Simulation summary

- Ta-Ru-Pt compound TaRuPt<sub>4</sub> (space group F-43m, no. 216), at the lattice parameters of TaRuNi<sub>4</sub>: DFT-r2SCAN (remark: without LO-TO splitting) highest Γ-point phonon frequency 529 1/cm
- Al<sub>2</sub>Ga<sub>2</sub>P<sub>3</sub>Sb (space group C2, no. 5), at 6 gigapascals: GFN1-xTB (tight binding) (remark: without LO-TO splitting) highest Γ-point phonon frequency 472 1/cm
- Ba-Au-In compound BaAu<sub>3</sub>In (space group I4mm, no. 107): DFT-HSE06 (remark: without LO-TO splitting) highest Γ-point phonon frequency 149 1/cm
- BaCu<sub>2</sub>B<sub>2</sub> (barium copper boride) (space group I4/mmm, no. 139): DFT-PBEsol (remark: without LO-TO splitting) highest Γ-point phonon frequency 534 1/cm
- MoP (molybdenum phosphide) (space group P6<sub>3</sub>/mmc, no. 194): DFT-r2SCAN (remark: without LO-TO splitting) highest Γ-point phonon frequency 449 1/cm; vs experimental value: MoP (P-6m2): highest zone-centre phonon 409 cm⁻¹ (single crystal, Raman at room temperature)
- Ru<sub>2</sub>Ge<sub>3</sub> (ruthenium germanide) (space group P-4c2, no. 116), +3% isotropic strain within the (001) plane: PET-OMat-S (machine-learned potential) (remark: without LO-TO splitting) highest Γ-point phonon frequency 289 1/cm
- MoGaO<sub>4</sub>F (space group P4/nmm, no. 129), at 4 gigapascals: DFT-PBEsol (remark: without LO-TO splitting) highest Γ-point phonon frequency 999 1/cm
- β-Si<sub>3</sub>N<sub>4</sub> (space group P6<sub>3</sub>/m, no. 176), shear strain of +3.38% between the [0001] and [1-100] directions: DFT-r2SCAN (remark: without LO-TO splitting) highest Γ-point phonon frequency 1069 1/cm; vs experimental value: unstrained Si3N4 (P63/m): highest zone-centre phonon 1047 cm⁻¹ (Raman)
- Sn<sub>2</sub>Si<sub>3</sub>C<sub>3</sub> (space group Pm, no. 6): DFT-r2SCAN (remark: without LO-TO splitting) highest Γ-point phonon frequency 991 1/cm
- CSi<sub>4</sub> (space group Imma, no. 74): DFT-PBEsol (remark: without LO-TO splitting) highest Γ-point phonon frequency 774 1/cm
- CsK<sub>2</sub>InCl<sub>6</sub> (cesium potassium indium chloride) (space group R3, no. 146): DFT-r2SCAN (remark: without LO-TO splitting) highest Γ-point phonon frequency 266 1/cm
- Sr-Pd-Ni compound SrPdNi (space group Imma, no. 74): DFT-PBEsol (remark: without LO-TO splitting) highest Γ-point phonon frequency 211 1/cm
- Mg<sub>2</sub>GeSe<sub>4</sub> (space group Fd-3m, no. 227), at 1.5 gigapascals: DFT-PBEsol (remark: without LO-TO splitting) highest Γ-point phonon frequency 319 1/cm
- Au-Cd-Cu-Zn compound AuCdCuZn (space group F-43m, no. 216): PET-OMat-S (machine-learned potential) (remark: without LO-TO splitting) highest Γ-point phonon frequency 154 1/cm
- LuZrGe<sub>4</sub> (lutetium zirconium germanide) (space group Pm, no. 6): PET-OMAD-S (machine-learned potential) (remark: without LO-TO splitting) highest Γ-point phonon frequency 243 1/cm
- Pt-Au-Cu compound Pt<sub>2</sub>AuCu (space group P4/mmm, no. 123), at the lattice parameters of Ni<sub>2</sub>AuCu: DFT-PBEsol (remark: without LO-TO splitting) highest Γ-point phonon frequency 296 1/cm